La5 Si3 (I4/mcm)
functional: AM05
length of lattice vector a: 7.920 Å
unit cell dimension c: 13.578 Å
experiment: a = 7.95 Å

B2 TmZn
functional: optB86b-vdW
length of lattice vector a: 3.483 Å
experiment: a = 3.514 Å (diffraction)

orthorhombic BeSiN₂
functional: PBE
length of lattice vector a: 5.000 Å
lattice constant b: 5.775 Å
unit cell dimension c: 4.701 Å
experiment: a = 2.869, c = 4.668 Å (mean value; basic cell, superstructure ignored, on the paper's own axes)

cubic LaH₂
functional: optB88-vdW
length of lattice vector a: 5.650 Å
experiment: a = 5.669 Å (X-ray powder camera)

body-centered cubic Na
functional: optB86b-vdW
length of lattice vector a: 4.182 Å
experiment: a = 4.22 Å (bcc)

alpha-BaZn₂As₂ (Pnma)
functional: revTPSS
length of lattice vector a: 9.861 Å
lattice constant b: 4.236 Å
unit cell dimension c: 10.850 Å
experiment: a = 10.01, b = 4.246, c = 10.91 Å (diffraction, on the paper's own axes)

ScCo2 (Fd-3m)
functional: r²SCAN+rVV10
length of lattice vector a: 6.872 Å
experiment: a = 6.89 Å (diffraction)

As1 Se3 Tl3 (R3m)
functional: r2SCAN
length of lattice vector a: 10.081 Å
unit cell dimension c: 7.191 Å
experiment: a = 9.87, c = 7.094 Å (single crystal)

H3 Na1 O6 Se2 (P2₁/c)
functional: optB88-vdW
length of lattice vector a: 5.764 Å
lattice constant b: 4.803 Å
unit cell dimension c: 11.617 Å
angle β between lattice vectors a and c: 118.71 °

Li1 Mg1 O4 V1 (Cmcm)
functional: PBE+D3
length of lattice vector a: 5.630 Å
lattice constant b: 8.582 Å
unit cell dimension c: 6.216 Å
experiment: a = 5.628, b = 8.612, c = 6.238 Å (293 K, diffraction, on the paper's own axes)

Dy₃Ga₅O₁₂ garnet
functional: r2SCAN
length of lattice vector a: 12.267 Å
experiment: a = 12.307 Å (garnet, 298 K)

α-Ti
functional: revPBE
length of lattice vector a: 2.959 Å
unit cell dimension c: 4.684 Å
experiment: a = 2.95, c = 4.686 Å

Ba1 Nd2 O5 Zn1 (I4/mcm)
functional: LDA
length of lattice vector a: 6.653 Å
unit cell dimension c: 11.371 Å
experiment: a = 6.763, c = 11.542 Å (300 K, neutron and synchrotron X-ray powder diffraction)

D019 LaAl₃
functional: revTPSS
length of lattice vector a: 6.627 Å
unit cell dimension c: 4.591 Å
experiment: a = 6.662, c = 4.609 Å (powder, X-ray diffraction)

Be3 Mn4 O12 S1 Si3 (P4̄3n)
functional: HSE06+D3
remark: D3 may have made this false
length of lattice vector a: 8.218 Å
experiment: a = 8.236 Å (diffraction)

FeSi-type PtAl
functional: r²SCAN+rVV10
length of lattice vector a: 4.866 Å
experiment: a = 4.85 Å (cubic)

T′-Nd2CuO4 (I4/mmm)
functional: r²SCAN+D4
length of lattice vector a: 3.941 Å
unit cell dimension c: 12.230 Å
experiment: a = 3.945, c = 12.171 Å (diffraction)

spinel FeV₂O₄
functional: LDA
length of lattice vector a: 8.132 Å
experiment: a = 8.47 Å (spinel)

tetragonal PtS
functional: r²SCAN+D3
length of lattice vector a: 3.472 Å
unit cell dimension c: 6.107 Å
experiment: a = 3.469, c = 6.109 Å (tetragonal, B17)

defect chalcopyrite ZnGa₂Se₄
functional: PBE+D3
length of lattice vector a: 5.519 Å
unit cell dimension c: 10.897 Å
experiment: a = 5.496, c = 10.99 Å (defect chalcopyrite, 298 K, structure uncertain)

Heusler Mn₂VAl
functional: vdW-DF3-opt2
length of lattice vector a: 5.767 Å
experiment: a = 5.875 Å (L21)

marokite (CaMn₂O₄)
functional: BEEF-vdW
length of lattice vector a: 3.252 Å
lattice constant b: 10.146 Å
unit cell dimension c: 9.757 Å
experiment: a = 3.159, b = 9.996, c = 9.678 Å (300 K, diffraction, on the paper's own axes)

Cs2 Hg3 I8 (Cm)
functional: PBE
remark: it relaxed far from the starting structure
length of lattice vector a: 7.676 Å
lattice constant b: 22.780 Å
unit cell dimension c: 8.316 Å
angle β between lattice vectors a and c: 109.74 °

I1 S1 Sc1 (Pmmn)
functional: B3LYP
remark: it relaxed far from the starting structure
length of lattice vector a: 3.983 Å
lattice constant b: 5.116 Å
unit cell dimension c: 14.363 Å

Eu1 K1 P1 Se4 (P2₁/m)
functional: LAK
length of lattice vector a: 7.020 Å
lattice constant b: 7.038 Å
unit cell dimension c: 8.950 Å
angle β between lattice vectors a and c: 106.83 °
experiment: a = 6.847, b = 6.952, c = 9.044 Å (crystal structure refinement, on the paper's own axes)

B6 Nd1 (Pm3̄m)
functional: LDA
length of lattice vector a: 4.077 Å
experiment: a = 4.126 Å (CaB6 type, single crystal, X-ray diffraction)

Ca5(PO4)3F (P63/m)
functional: r2SCAN
length of lattice vector a: 9.365 Å
unit cell dimension c: 6.869 Å
experiment: a = 9.372, c = 6.883 Å (diffraction)

antifluorite Mg₂Ge (Fm3̄m)
functional: LDA
length of lattice vector a: 6.285 Å
experiment: a = 6.386 Å (CaF2 type)

hexagonal NbB₂
functional: r²SCAN+rVV10
length of lattice vector a: 3.100 Å
unit cell dimension c: 3.315 Å
experiment: a = 3.089, c = 3.303 Å (ε, hexagonal)

rock-salt AgBr (Fm-3m)
functional: r²SCAN+D3
length of lattice vector a: 5.740 Å
experiment: a = 5.78 Å (cubic)

chalcopyrite AgAlS₂
functional: BEEF-vdW
length of lattice vector a: 5.819 Å
unit cell dimension c: 10.435 Å
experiment: a = 5.707, c = 10.28 Å (chalcopyrite, 298 K)

CsCl-type ScRu
functional: r²SCAN+rVV10
length of lattice vector a: 3.183 Å
experiment: a = 3.203 Å (diffraction)